Calculated properties

1. 10H-SiC in P3m1, uniaxially strained by -3.6% along [0001]: DFT (PBEsol) cell volume per atom 10.1 Å³/atom; vs measured: unstrained SiC (P3m1): volume 10.34 Å³/atom (diffraction)
2. O2 Si1 in P6222, biaxially strained by +1% in the (0001) plane: DFT (PBEsol) cell volume per atom 14.0 Å³/atom; vs measured: unstrained O2 Si1 (P6222): volume 13.23 Å³/atom (diffraction)